DFT results

crystal & space group & method & remark & result & measured \\
\hline
GeRuTeO7 & P21/c & r2SCAN+rVV10 & - & maximum local magnetic moment 0.93 Bohr magnetons; spontaneous magnetization 0.00 T; FM stabilisation energy against the most favourable competing order -193.4 meV per magnetic atom & - \\
Mg$_2$InO$_4$ (magnesium indium oxide) & Cm & r2SCAN & the magnetic order is undecided & maximum local magnetic moment 0.11 Bohr magnetons; spontaneous magnetization 0.02 T; abs(P(E$_F$)) 90 % & - \\
CdFe$_2$S$_4$ (cadmium iron sulfide) & P$\bar{3}$m1 & r2SCAN+rVV10 & - & maximum local magnetic moment 3.41 Bohr magnetons; spontaneous magnetization 0.00 T; FM stabilisation energy against the most favourable competing order -374 meV per magnetic atom & - \\
H1 Mn1 Ni1 O6 Te1 & P2$_1$ & r2SCAN+U & - & maximum local magnetic moment 3.29 Bohr magnetons; spontaneous magnetization 0.00 T; FM stabilisation energy against the most favourable competing order -6.9 meV per magnetic atom & - \\
HfNbMn$_4$ intermetallic & R3m & r2SCAN & - & maximum local magnetic moment 3.03 Bohr magnetons; spontaneous magnetization 0.58 T; abs(P(E$_F$)) 20 % & - \\
ZrMo$_2$O$_5$ (zirconium molybdenum oxide) & P1 & r2SCAN & - & maximum local magnetic moment 0.33 Bohr magnetons; spontaneous magnetization 0.00 T; abs(P(E$_F$)) 6 % & - \\
FeCo2Rh3 & Cmmm & r2SCAN & - & maximum local magnetic moment 3.40 Bohr magnetons; spontaneous magnetization 1.61 T; abs(P(E$_F$)) 75 %; FM stabilisation energy against the most favourable competing order 117 meV per magnetic atom & - \\
Zr$_3$CoZn intermetallic & Cmc2$_1$ & r2SCAN & the magnetic order is undecided & maximum local magnetic moment 0.98 Bohr magnetons; spontaneous magnetization 0.00 T; abs(P(E$_F$)) 0.00 %; FM stabilisation energy against the most favourable competing order -2 meV per magnetic atom & - \\
Na$_3$Cu$_3$O$_4$ (sodium copper oxide) & C2/m & r2SCAN+U & - & maximum local magnetic moment 0.63 Bohr magnetons; FM stabilisation energy against the most favourable competing order -3 meV per magnetic atom & - \\
rock-salt CrSe & Fm$\bar{3}$m & r2SCAN & - & maximum local magnetic moment 3.62 Bohr magnetons; spontaneous magnetization 0.00 T; abs(P(E$_F$)) 0.00 %; FM stabilisation energy against the most favourable competing order -15 meV per magnetic atom & CrSe (P63/mmc): ordered moment 2.9 μB (powder, for Cr, in the basal plane, neutron diffraction) \\
RuOs2O6 & P42/mnm & r2SCAN & the magnetic order is undecided & maximum local magnetic moment 0.23 Bohr magnetons; spontaneous magnetization 0.01 T; abs(P(E$_F$)) 7 %; FM stabilisation energy against the most favourable competing order 0.3 meV per magnetic atom & - \\
HfTi$_7$MnB$_{18}$ (hafnium titanium manganese boride) & C2 & r2SCAN & - & maximum local magnetic moment 3.20 Bohr magnetons; spontaneous magnetization 0.17 T; abs(P(E$_F$)) 42 %; FM stabilisation energy against the most favourable competing order 52 meV per magnetic atom & - \\